Task: estimate the r2SCAN meta-GGA result for CaHg [Cmcm, No. 63] (remark: without LO-TO splitting).
Answer: maximum zone-center phonon frequency (no LO-TO splitting) 166 1/cm

Q: What does r2SCAN meta-GGA give for Ca4AuGa [P4/mmm, No. 123] (on the lattice of Sr4AuGa)?
A: The DOS within ~0.2 eV of E_F is 0.701 states/eV per atom, the Drude ħω_p (rms average over x, y and z) is 3.661 eV, the ħω_p,ab is 3.943 eV, the ħω_p,c is 3.017 eV, the product of resistivity and electron mean free path, averaged over directions is 22.87 10⁻¹⁶ Ω m² and the basal-plane ρλ is 19.76 10⁻¹⁶ Ω m².

Q: What does HSE12 give for Sc2PN [P4/mmm] (at 3 GPa)?
A: The calculated energy gap is 0.00 eV.

Q: What does rev-vdW-DF2 give for KAuTe [P63/mmc]?
A: The cell volume per atom is 31.5 A^3/atom.
In experiments on it, the volume is 30.36 Å³/atom (diffraction).

Q: What does DFT-LDA give for CsCaSbBr6 [P312, No. 149]?
A: The cell volume per atom is 37.6 A^3/atom.

Task: estimate the GGA-PBEsol result for Sn3C [R-3m].
Answer: calculated energy gap 0.00 eV

Q: What does HSE06 hybrid DFT give for Sr3Hf2PbO9 [P-3m1]?
A: The cell volume per atom is 14.2 A^3/atom.

Q: What does DFT-LDA give for Ca2MoO5 [C2, No. 5]?
A: The calculated energy gap is 2.88 eV.

Q: What does GGA-PBEsol give for ilmenite-type SnTiO3?
A: The calculated energy gap is 1.07 eV.
In the lab, it shows a band gap of 1.82 eV (powder, diffuse reflectance).

Task: estimate the rVV10 result for BiSbOS2 [P4/nmm, No. 129] (+3% biaxial strain in the (001) plane).
Answer: cell volume per atom 22.6 A^3/atom

Task: estimate the r2SCAN meta-GGA result for BaMn2Bi2 [I4/mmm, No. 139] (at 0.5 GPa).
Answer: frequency of the lowest Γ-point optical mode (negative values denote imaginary frequencies) 57.95 1/cm

Task: estimate the PET-MAD-S 1.6 (machine-learned potential) result for CuInSn [P42/mmc, No. 131].
Answer: K_0 62 GPa